DFT results

Q: What does MVS give for tetragonal EuHCl in No. 129?
A: The maximum spin magnetic moment on a single atom is 6.625 μ_B.

Task: estimate the revPBE0 result for LaNiO6Br in P312 (spins 120° spiral).
Answer: maximum spin magnetic moment on a single atom 1.687 μ_B

Q: What does SCAN+rVV10 give for DySH in P-6m2?
A: The maximum spin magnetic moment on a single atom is 4.932 μ_B.

Task: estimate the HLE17 result for Hf3NbCu4 in P4/mmm (remark: doubtful).
Answer: maximum spin magnetic moment on a single atom 0.580 μ_B

Task: estimate the r2SCAN result for Cs2KMoCl6 in Fm-3m.
Answer: maximum spin magnetic moment on a single atom 2.496 μ_B, Poisson's ratio (Hill) 0.290, longitudinal wave velocity of the polycrystalline aggregate 3.306 km s⁻¹, speed of sound (shear waves, polycrystal) 1.799 km s⁻¹ and elastic-constant Debye temperature T_D 188.6 K

Q: What does HSE06 give for Th3P4-type U3Sb4?
A: The maximum spin magnetic moment on a single atom is 2.518 μ_B.
Measurements on it find an ordered moment of 2.36 μB (Th3P4 type, for U, U5-6 sites, net moment along [001]).

Q: What does LDA+U give for trigonal RhCoCuF6 in No. 149 (spins 120° spiral)?
A: The maximum spin magnetic moment on a single atom is 2.600 μ_B and the ΔE with respect to the parallel-spin start is -0.699 meV per Co atom.

Q: What does r2SCAN give for orthorhombic BiIn2IrO8 in No. 65 (+1.6% biaxial strain in the (001) plane)?
A: The maximum spin magnetic moment on a single atom is 1.136 μ_B and the average in-plane stress (σ_xx + σ_yy)/2 (tensile > 0) is 4.160 GPa.

Task: estimate the HSE06 result for orthorhombic Mn4MgCaO10 in No. 38 (remark: not the ground state).
Answer: maximum spin magnetic moment on a single atom 2.441 μ_B

Task: estimate the PBEsol result for HfVO4 in C2/m (+1.6% biaxial strain in the (001) plane).
Answer: maximum spin magnetic moment on a single atom 0.972 μ_B, E_strain 5.955 meV per atom and average in-plane stress (σ_xx + σ_yy)/2 (tensile > 0) 4.852 GPa

Task: estimate the PBEsol result for Cu4FeSi2S7 in C2 (remark: not the ground state).
Answer: maximum spin magnetic moment on a single atom 2.975 μ_B

Task: estimate the PBEsol+SOC result for Ce2Se2BrCl in P-4m2 (+2% uniaxial strain along [001], other dimensions held).
Answer: maximum spin magnetic moment on a single atom 0.878 μ_B and maximum absolute site-resolved orbital moment m_orb 1.082 μ_B

Task: estimate the LDA result for tetragonal CoMgC4N4Se4 in No. 82.
Answer: maximum spin magnetic moment on a single atom 2.425 μ_B

Task: estimate the LDA result for monoclinic Mn2P2O7 in No. 12 (on the lattice of Co2P2O7).
Answer: maximum spin magnetic moment on a single atom 4.534 μ_B

Q: What does HSE06 give for CrSbO4 in Cmmm?
A: The maximum spin magnetic moment on a single atom is 2.867 μ_B.

Q: What does HISS give for Ag2CoGeSe4 in Pmn21 (spins up-down-up-down)?
A: The maximum spin magnetic moment on a single atom is 2.460 μ_B.

Task: estimate the r²SCAN+rVV10 result for rhombohedral FeBiO3 in No. 161.
Answer: maximum spin magnetic moment on a single atom 3.881 μ_B
Measurements on it find an ordered moment of 3.8 μB (for Fe, approximate).

Task: estimate the PBEsol result for trigonal UCs2Cl6 in No. 164.
Answer: maximum spin magnetic moment on a single atom 1.842 μ_B

Q: What does HLE16 give for trigonal Ni2CdBr6 in No. 162?
A: The maximum spin magnetic moment on a single atom is 1.280 μ_B.

Task: estimate the r2SCAN result for ZrVO4 in P2/c (spins ferromagnetic).
Answer: maximum spin magnetic moment on a single atom 0.980 μ_B

Task: estimate the LDA result for BaMnSb2 in P4/nmm.
Answer: maximum spin magnetic moment on a single atom 3.403 μ_B
Experiment gives BaMnSb2 (I4/mmm) an ordered moment of 3.95 μB (for Mn, at 4 K, by neutron diffraction, on a single crystal).

Q: What does PBEsol+U+SOC give for rhombohedral KGdS2 in No. 166?
A: The maximum spin magnetic moment on a single atom is 6.828 μ_B and the maximum absolute site-resolved orbital moment m_orb is 0.007 μ_B.

Q: What does HSE06 give for monoclinic Pt3MnSe8 in No. 12?
A: The maximum spin magnetic moment on a single atom is 3.873 μ_B.

Q: What does PBEsol give for cubic PbNi3 in No. 221 (on the lattice of Pd3Pb)?
A: The maximum spin magnetic moment on a single atom is 0.000 μ_B.